When Sc2Ge2S5 (P-3m1) is calculated with rev-vdW-DF2, the a is 3.761 Å and the unit-cell edge length c is 15.18 Å.
When HfZr₂TiO₈ (C222, orthorhombic) is calculated with PBEsol, the a is 5.558 Å, the cell length b is 10.39 Å and the unit-cell edge length c is 5.565 Å.
Measurements on BiB3O6 (C2) find a = 7.116, b = 4.993, c = 6.508 Å (monoclinic, crystal structure from earlier work, on the paper's own axes). We ran PBE on α-BiB₃O₆ (C2, monoclinic) and found that its a is 6.884 Å, its cell length b is 5.579 Å and its unit-cell edge length c is 6.697 Å.
We ran PBEsol on a Fe_V center (site 1 of 2) in VMoN₂ (P3m1, trigonal) (dopant: Fe, 25%) and found that its a is 2.792 Å, its unit-cell edge length c is 10.88 Å, its average of the 6 shortest interatomic distances from the doping site is 2.117 Å and its lattice volume change on a per-atom basis is 0.477 %.
We ran PBE on TiSi₂TaC₄ (P3m1, trigonal) and found that its a is 3.226 Å and its unit-cell edge length c is 10.81 Å.
In experiments on HfSi (Pnma), a = 6.889, b = 3.772, c = 5.223 Å (diffraction, on the paper's own axes) and the density is 10.27 g/cm³ (FeB type). We ran PBE on FeB-type HfSi (Pnma, orthorhombic) and found that its a is 6.899 Å, its cell length b is 3.794 Å, its unit-cell edge length c is 5.248 Å, its ρ is 9.990 g/cm3, its average nearest-neighbor distance is 2.591 Å and its smallest interatomic separation is 2.473 Å.
When ZrTiN₂ (R3̄m, rhombohedral) is calculated with PBEsol, the a is 3.105 Å and the unit-cell edge length c is 15.16 Å.
When WSeTe (Pm, monoclinic) is calculated with rev-vdW-DF2, the a is 5.911 Å, the cell length b is 3.417 Å and the unit-cell edge length c is 13.71 Å.
When GaAl₃PSb₃ (Cm, monoclinic) is calculated with PBEsol, the a is 14.01 Å, the cell length b is 4.231 Å, the unit-cell edge length c is 7.323 Å, the ρ is 4.252 g/cm3, the average nearest-neighbor distance is 2.519 Å and the β angle of the conventional unit cell is 100.1 deg.
When Si₃C (P4̄m2, tetragonal) is calculated with PBE, the a is 3.445 Å and the unit-cell edge length c is 5.032 Å.
When a Zn_Co center in ThCr2Si2-type BaCo₂As₂ (dopant: Zn, 25%) is calculated with PBE, the a is 4.033 Å, the unit-cell edge length c is 12.68 Å, the average of the 4 shortest interatomic distances from the doping site is 2.487 Å and the lattice volume change on a per-atom basis is 3.852 %.
When a slab cut parallel to the (110) plane of MgO (with a thickness of about 14 Å) is calculated with PBE, the a is 3.009 Å, the cell length b is 4.256 Å, the average nearest-neighbor distance is 2.075 Å and the separation of the outermost nuclei along the surface normal is 11.92 Å.
As measured, AlTaO4 (Pbcn) has a = 4.473, b = 11.308, c = 4.775 Å (diffraction, on the paper's own axes) and a density of 7.47 g/cm³ (alumotantite). We ran PBE on alumotantite (AlTaO₄) and found that its a is 4.500 Å, its cell length b is 11.37 Å, its unit-cell edge length c is 4.793 Å, its ρ is 7.367 g/cm3, its average nearest-neighbor distance is 1.901 Å and its smallest interatomic separation is 1.891 Å.
When a B_Si center (site 5 of 5) in SiSn (Cm, monoclinic) (substituted fraction x = 1/15) is calculated with r2SCAN, the a is 7.314 Å, the cell length b is 4.226 Å, the unit-cell edge length c is 17.30 Å, the average of the 4 shortest interatomic distances from the doping site is 2.321 Å and the lattice volume change on a per-atom basis is -2.669 %.
When As₂S₃ (C2/m, monoclinic) is calculated with r²SCAN+D3(BJ), the a is 13.35 Å, the cell length b is 3.553 Å, the unit-cell edge length c is 9.188 Å and the β angle of the conventional unit cell is 95.53 deg.
When ZnCd₃S₄ (P4̄3m, cubic) is calculated with r2SCAN, the a is 5.757 Å.